r2SCAN run on AgAsMn (#186) finished: volume = 19 Å³ per atom
r2SCAN run on N2RbRe (#64) finished: volume = 20 Å³ per atom
r2SCAN+rVV10 run on Bi8Mn7 (#164) finished: volume = 24 Å³ per atom
r2SCAN run on Mn3NaO6 (#1) finished: volume = 11 Å³ per atom
r2SCAN run on CN4Ra2 (#12) finished: volume = 21 Å³ per atom
r2SCAN+U+rVV10 run on BF7Mn2 (#5) finished: volume = 12 Å³ per atom
r2SCAN+D4 run on BiCdO3 (#14) finished: volume = 14 Å³ per atom
r2SCAN run on Ba2PbPd2 (#43) finished: volume = 29 Å³ per atom
r2SCAN+rVV10 run on mercury(I) tellurite (#28) finished: volume = 19 Å³ per atom [experiment: volume = 19.69 Å³/atom (diffraction)]
PBE run on cubic Laves phase NpOs2 finished: volume = 18 Å³ per atom [experiment: volume = 17.78 Å³/atom (diffraction)]
r2SCAN run on Ag2SnF6 (P-31m) finished: volume = 15 Å³ per atom
HSE06 run on Co4Fe5Ge3O16 (C2) finished: volume = 10 Å³ per atom
r2SCAN run on Ge3Y (#65) finished: volume = 21 Å³ per atom
r2SCAN run on Pt2Sc (#227) finished: volume = 17 Å³ per atom
r2SCAN+rVV10 run on cubic Cl3CsHg finished: volume = 29 Å³ per atom [experiment: volume = 32.20 Å³/atom (diffraction)]
r2SCAN run on lithium potassium molybdate (#198) finished: volume = 17 Å³ per atom
r2SCAN run on AsHg6Nd (#129) finished: volume = 27 Å³ per atom
r2SCANh run on La4O9S3Ti3 (#129) finished: volume = 16 Å³ per atom
r2SCAN+rVV10 run on F2Hg4O (#43) finished: volume = 19 Å³ per atom
r2SCAN run on K3N5O2 (#2) finished: volume = 17 Å³ per atom
PBE run on Cs2NbVN4 (F-43m) finished: volume = 20 Å³ per atom
PBE run on Mn3S14 (#2) finished: volume = 28 Å³ per atom
PBE run on As3Ba3Cu2Zn (#189) finished: volume = 26 Å³ per atom
r2SCAN+rVV10 run on Bi5K2Na13 (#139) finished: volume = 28 Å³ per atom
r2SCAN+U run on AlF5Fe (#71) finished: volume = 12 Å³ per atom [experiment: volume = 11.71 Å³/atom (diffraction)]
r2SCAN+rVV10 run on NaZnBi (P4/nmm) finished: volume = 25 Å³ per atom
r2SCAN run on 3R beta-CuSCN (R3m) finished: volume = 17 Å³ per atom [experiment: CuSCN (Pbca): volume = 16.53 Å³/atom (diffraction)]
PBEsol run on O12Y4Zr3 (#2) finished: volume = 13 Å³ per atom
r2SCAN run on strontium magnesium tungstate (#14) finished: volume = 12 Å³ per atom
PBEsol run on Ti5Nb8 (I4/m) finished: volume = 17 Å³ per atom
PBE run on ErGePd (#44) finished: volume = 19 Å³ per atom
r2SCAN run on Li2CaCO4 (I-42m) finished: volume = 9 Å³ per atom